Crystal & Symmetry & Case & observed & Method & Remark & Result \\
\hline
TiSi (titanium monosilicide) & - & slab cut parallel to the (100) plane, about 7 Å thick, with hafnium in place of the outermost titanium & - & GGA-PBEsol & - & work function 3.70 eV \\
TaNb$_{2}$CN$_{2}$ & Immm, orthorhombic & (001)-oriented surface, slab thickness = 14.0 Å & - & PET-OMat-S (machine-learned potential) & - & surface energy 1.42 J/m2 \\
TiGeSi & Fdd2, orthorhombic & - & - & GGA-PBE & - & density of states within about 0.2 eV of the Fermi level 0.372 states/eV per atom \\
Sc2VN3 & P-3m1 & - & - & PET-OMat-S (machine-learned potential) & - & bulk modulus 216 GPa \\
Ba$_{2}$FeNbO$_{6}$ (barium iron niobate) & P4/mmm, tetragonal & neutral Ba vacancy (V$_{Ba}$), 30-atom simulation cell & - & GGA-PBEsol & not the ground state & mean outward shift of the defect site's first shell of neighbours 0.041 Å; largest shift of a host atom 0.278 Å \\
Ag$_{2}$IBr & P4/nmm, tetragonal & - & - & GGA-PBE & - & calculated band gap 0.77 eV \\
Y$_{2}$O$_{3}$ (yttrium oxide) & R$\bar{3}$c, rhombohedral & neutral interstitial H atom (H$_{i}$), in the yttrium-rich limit, using a cell of 30 atoms & - & GGA-PBE & doubtful: it includes the strain energy of another functional's geometry & defect formation energy 2.37 eV \\
hexagonal YPdAl & P-62m & (10-10) surface, 18.6 Å film & - & GGA-PBE & - & mean distance to the nearest neighbour 2.758 Å; distance between the film's outermost nuclei 17.22 Å; shortest distance between two atoms 2.633 Å \\
Be (beryllium) & P6$_{3}$/mmc, hexagonal & (11$\bar{2}$0)-oriented surface, slab thickness = 10.2 Å & Be (hcp, P63/mmc): mean surface energy 1 J/m² & GGA-PBEsol & doubtful: it includes the strain energy of another functional's geometry & surface energy 2.27 J/m2 \\
SrCa2F6 & I4/mmm & (100) surface, 3.9 Å film & - & HSE06@PBE & - & electron affinity 1.06 eV \\
BaZn$_{2}$ & Imma, orthorhombic & - & - & GGA-PBE & - & density of states within about 0.2 eV of the Fermi level 0.669 states/eV per atom \\
Ti$_{2}$HfCN$_{2}$ & P3m1, trigonal & W on the Hf site (W$_{Hf}$), 1-in-4 replacement & - & vdW-DF2 & doubtful: it includes the strain energy of another functional's geometry & substitution energy 2.64 eV \\
Mg$_{10}$CdPb & P$\bar{6}$2m, hexagonal & (10$\bar{1}$0)-oriented surface, slab thickness = 4.8 Å & - & GGA-PBEsol & - & mean distance to the nearest neighbour 3.084 Å; distance between the film's outermost nuclei 3.178 Å; shortest distance between two atoms 3.049 Å \\
chalcopyrite copper gallium diselenide & I$\bar{4}$2d, tetragonal & (110)-oriented surface, slab thickness = 4.0 Å & - & DFT-LDA & doubtful: it includes the strain energy of another functional's geometry & surface energy 0.53 J/m2 \\
HfTiSi2 & P21/m & (010) surface, 7.4 Å film & - & GGA-PBEsol & - & work function 3.83 eV \\
Mo$_{4}$SeTe$_{7}$ & P3m1, trigonal & - & - & HSE06 hybrid DFT & - & calculated widest gap near the Fermi level 0.817 eV; calculated gap between filled and empty levels 0.817 eV \\
WSiC$_{2}$ & P3m1, trigonal & P on the C site (P$_{C}$) (next to 3 Si and 1 W), 6.25% P-doped & - & r²SCAN+rVV10 & - & density of states within about 0.4 eV of the Fermi level 0.293 states/eV per atom \\
wurtzite magnesium oxide & - & (10$\bar{1}$0)-oriented surface, slab thickness = 14.3 Å & MgO (phase not stated): surface energy 1.2 J/m² (single crystal, effective cleavage initiation energy, approximate mean, precracked and tested at 77 K, double-cantilever beam cleavage) & DFT-LDA & doubtful: it includes the strain energy of another functional's geometry & surface energy 1.49 J/m2 \\
Sc$_{3}$AlIn$_{2}$N$_{6}$ & Cm, monoclinic & - & - & optB86b-vdW & doubtful: it includes the strain energy of another functional's geometry & energy of mixing from ScInN2 and ScAlN2 in the Cm structure 38.69 meV/atom \\
TaW$_{2}$Mo$_{2}$ & Fmm2, orthorhombic & (010)-oriented surface, slab thickness = 4.5 Å & - & EAM (force field) & - & surface energy 2.28 J/m2 \\
HfZrN$_{2}$ & P4/mmm, tetragonal & (110)-oriented surface, slab thickness = 11.3 Å & - & PW91 & - & density of states within about 0.2 eV of the Fermi level 0.320 states/eV per atom \\
TiSiC2 & P3m1 & - & - & GGA-PBE & without LO-TO splitting & top optical phonon 806 cm-1 \\
fluorite-type AuGa$_{2}$ & - & (111)-oriented surface, slab thickness = 14.1 Å & - & PBEsol+D3 & - & work function 4.35 eV \\
MoGeSi & I4mm & neutral Ge-on-Mo antisite, 27-atom cell, from the pure elements & - & AM05 & doubtful: it includes the strain energy of another functional's geometry & defect formation energy 4.90 eV \\
SnSi3 & Pmma & Ga substituting for Sn, 25% Ga & - & SCAN & - & density of states within about 0.4 eV of the Fermi level 0.062 states/eV per atom \\
TiSn$_{2}$Se$_{6}$ & C2/m, monoclinic & - & - & DFT-LDA & - & density of states within about 0.2 eV of the Fermi level 0.299 states/eV per atom \\
CdCl$_{2}$ (cadmium chloride) & P$\bar{4}$m2, tetragonal & nanosheet, 5-layer & bulk CdCl2 (R-3m): band gap 6.4 eV (single crystal, near-normal-incidence reflectance) & PBE+D3 & doubtful: the cell may not be fully relaxed & calculated smallest direct gap 3.128 eV \\
Cu$_{2}$InAlO$_{4}$ & C2/m, monoclinic & - & - & GGA-PBE & - & calculated widest gap near the Fermi level 0.815 eV; calculated gap between filled and empty levels 0.815 eV \\
In$_{2}$CN & R$\bar{3}$m, rhombohedral & (11$\bar{2}$0)-oriented surface, slab thickness = 6.7 Å & - & GGA-PBE & - & mean distance to the nearest neighbour 2.280 Å; distance between the film's outermost nuclei 4.993 Å; shortest distance between two atoms 2.224 Å \\
InGa$_{2}$PAs$_{2}$ & Cm, monoclinic & - & - & r2SCAN meta-GGA & - & lattice constant a 7.047 Å; lattice constant b 12.14 Å; lattice constant c 4.058 Å; density 5.088 g/cm³; mean distance to the nearest neighbour 2.424 Å; mean distance from As to its 4 nearest neighbours 2.507 Å \\
Zr$_{4}$Nb$_{2}$SiCN$_{4}$ & Cm, monoclinic & - & - & GGA-PBEsol & doubtful: the cell and its end members may not have kept one structure & energy of mixing from Zr2NbCN2 and Zr2NbSiN2 in the Cm structure 48.07 meV/atom \\
In$_{5}$GaTe$_{2}$Se$_{4}$ & P3m1, trigonal & neutral Se antisite on the Te site (Se$_{Te}$) (site 2 of 2), 36-atom simulation cell & - & PBE+D3(BJ) & - & mean outward shift of the defect site's first shell of neighbours -0.086 Å; largest shift of a host atom 0.086 Å \\